First-principles data

We ran DFT (LDA) on HfZr<sub>2</sub>TiO<sub>8</sub> in Pm (-0.5% uniaxial strain along [001]) and found that its orientationally averaged effective hole mass (harmonic average) is 2.362 mₑ, its total energy per atom referenced to zero strain is 0.061 meV atom⁻¹ and its uniaxial stress σ (positive in tension) is -0.193 GPa.
We ran DFT (PBE) on Ge<sub>3</sub>Si<sub>5</sub>C<sub>5</sub>Sn<sub>3</sub> in R3m and found that its a-axis length is 3.592 Å, its cell length c is 71.70 Å, its crystallographic density D<sub>x</sub> is 4.815 g/cm3, its mean NN distance is 2.094 Å, its d<sub>min</sub>(C–first shell) is 1.886 Å and its longest C–X distance (X = first-shell neighbor) is 2.236 Å.
We ran DFT (PBE) on α-cristobalite GeO2 in P41212 (+2% biaxial strain in the (001) plane) and found that its V/N is 16 Å^3/atom. When unstrained GeO2 (P42/mnm) is measured, the volume is 9.26 Å³/atom (diffraction).
When ScMoAs<sub>2</sub> in P-6m2 (at 7.5 GPa) is calculated with LAK, the density of electronic states g(E) within roughly 0.2 eV on either side of the Fermi level is 0.634 states/eV per atom.
We ran SCAN on Ni<sub>3</sub>Cu<sub>2</sub>Al<sub>5</sub> in P4/mmm (+3% uniaxial strain along [110]) (remark: doubtful: the k-mesh, or the interpolation on it, may be too coarse) and found that its density of electronic states g(E) within roughly 0.2 eV on either side of the Fermi level is 0.255 states/eV per atom.
We ran DFT (PBE) on TiNi<sub>3</sub>Si<sub>3</sub>Ge in Pm and found that its V/N is 14 Å^3/atom.
When strontium titanium oxide in Imma is calculated with DFT (LDA), the V/N is 12 Å^3/atom. When SrTiO3 (Pm-3m) is measured, the volume is 11.91 Å³/atom (diffraction).
We ran DFT (PBE) on Mg<sub>2</sub>Cd<sub>2</sub>S<sub>3</sub>Se in Cmmm (-2% biaxial strain in the (010) plane) and found that its V/N is 20 Å^3/atom.
We ran DFT (PBEsol) on lithium scandate in P4<sub>1</sub>2<sub>1</sub>2 and found that its wavenumber of the lowest-lying optical phonon at the Brillouin zone centre (negative if imaginary) is 81.04 1/cm, its orientationally averaged electronic relative permittivity ε<sub>r</sub>,∞ is 3.466, its isotropically averaged refractive index n(λ → ∞) is 1.862 and its signed birefringence (n<sub>ε</sub> − n<sub>ω</sub>) is -0.067.
We ran DFT (PBE) on ilmenite-type LiNbO3 in R-3 and found that its crystallographic density D<sub>x</sub> is 4.278 g/cm3, its mean NN distance is 1.948 Å, its a-axis length is 5.245 Å, its cell length c is 14.45 Å and its shortest Nb nearest-neighbor distance is 1.893 Å. When it is measured, a = 5.212, c = 14.356 Å (powder, Powder X-ray Rietveld refinement). When LiNbO3 (point group 3m, R3c) is measured, the density is 4.7 g/cm³ (single crystal).
When NbCo<sub>2</sub>Ge in Fm-3m (at 8 GPa) is calculated with DFT (PBEsol), the net magnetic moment μ is 0.4 Bohr magnetons per atom.
We ran DFT (LDA) on Ti<sub>6</sub>C<sub>5</sub>N in C2/m and found that its V/N is 10 Å^3/atom.
When ordered NiGe<sub>0.25</sub>Si<sub>0.75</sub> in R3 (-3% biaxial strain in the (10-10) plane) is calculated with DFT (LDA), the density of electronic states g(E) within roughly 0.2 eV on either side of the Fermi level is 0.375 states/eV per atom.
When TaNbCr<sub>2</sub>Al<sub>2</sub>C<sub>2</sub> in P3m1 is calculated with SevenNet-l3i5 (machine-learned potential) (remark: without LO-TO splitting), the maximum zone-center phonon frequency (no LO-TO splitting) is 593 1/cm.
We ran DFT (PBEsol) on Ba<sub>2</sub>CuTeSe<sub>6</sub> in I4/m (at 1 GPa) and found that its V/N is 27 Å^3/atom.
We ran PBE0 on Tl<sub>2</sub>InSbS<sub>4</sub> in P-42c and found that its theoretical E<sub>gap</sub> is 2.4 eV.
When Ta<sub>2</sub>NbMoC<sub>4</sub> in Cm (+1.6% biaxial strain in the (001) plane) is calculated with optB88-vdW, the density of electronic states g(E) within roughly 0.2 eV on either side of the Fermi level is 0.325 states/eV per atom.
We ran MACE-MPA-0 (machine-learned potential) on CdCuO<sub>2</sub> in R3m (+0.5% uniaxial strain along [0001]) and found that its V/N is 14 Å^3/atom.
We ran PW91 on a sheet of TaSnS<sub>4</sub> (on the lattice of TaSnSe4) and found that its work function Φ is 5.6 eV.
When LiAgGa<sub>2</sub>O<sub>4</sub> in P3m1 (+1.2% uniaxial strain along [0001]) is calculated with DFT (PBEsol), the average transverse strain is -0.301 %.
We ran WC on CuS in Fm-3m and found that its theoretical E<sub>gap</sub> is 0.0 eV.
When LaBiFe<sub>2</sub>O<sub>6</sub> in R3 (spins ferromagnetic) is calculated with DFT (r2SCAN), the V/N is 12 Å^3/atom.
When MnLi<sub>2</sub>Sn in Fm-3m is calculated with PET-OMat-S (machine-learned potential), the wavenumber of the lowest-lying optical phonon at the Brillouin zone centre (negative if imaginary) is 102.4 1/cm.
We ran DFT (PBE) on RhCo in Pm-3m and found that its density of electronic states g(E) within roughly 0.2 eV on either side of the Fermi level is 1.422 states/eV per atom, its mean magnitude of the group velocity on the Fermi surface is 3.128 10⁵ m/s, its spin polarisation in the vicinity of the Fermi level is -76.71 % and its largest local magnetic moment (spin contribution) is 2.152 μB.
When YInAlN<sub>3</sub> in P2<sub>1</sub> (+3.6% shear strain between [100] and [010]) is calculated with PBE0, the theoretical direct band gap is 4.035 eV.
We ran SevenNet-0 (machine-learned potential) on magnesium metasilicate in Imm2 (started as Imm2) and found that its B<sub>0</sub> is 160 GPa. In the lab, MgSiO3 (ilmenite) shows a bulk modulus of 212 GPa (isothermal).
When CoCu<sub>2</sub>Al<sub>2</sub> in R3m is calculated with EAM (force field), the wavenumber of the lowest-lying optical phonon at the Brillouin zone centre (negative if imaginary) is 59.80 1/cm.
When soda ash in C2/m (+1% biaxial strain in the (010) plane) is calculated with DFT (PBEsol), the total energy per atom referenced to zero strain is 0.396 meV atom⁻¹ and the average in-plane normal stress (+ tensile, − compressive) is 0.811 GPa.
When SrGaGeH in P3m1 (on the lattice of CaGaGeH) is calculated with DFT (PBE), the wavenumber of the lowest-lying optical phonon at the Brillouin zone centre (negative if imaginary) is 128.3 1/cm.
We ran GFN1-xTB (tight binding) on InAl<sub>4</sub>P<sub>2</sub>As<sub>3</sub> in R3m (-1% uniaxial strain along [0001]) and found that its total energy per atom referenced to zero strain is 0.641 meV atom⁻¹ and its uniaxial stress σ (positive in tension) is -0.951 GPa.
We ran DFT (PBE) on Li<sub>2</sub>BiSbS<sub>4</sub> in Pmma and found that its a-axis length is 5.588 Å, its lattice parameter b is 5.375 Å, its cell length c is 11.22 Å, its crystallographic density D<sub>x</sub> is 4.661 g/cm3, its mean NN distance is 2.688 Å and its d<sub>min</sub>(Bi–first shell) is 2.688 Å.
When YBiCr<sub>2</sub>O<sub>6</sub> in R3 is calculated with HSE03, the theoretical E<sub>gap</sub> is 2.7 eV.